How well do first-principles methods describe PrCuGa3 (I4mm)?

Volume: lab: 18.58 Å³/atom (293 K, diffraction) | calculated: r²SCAN+rVV10 18.35 Å³/atom; DFT (r2SCAN) 18.59 Å³/atom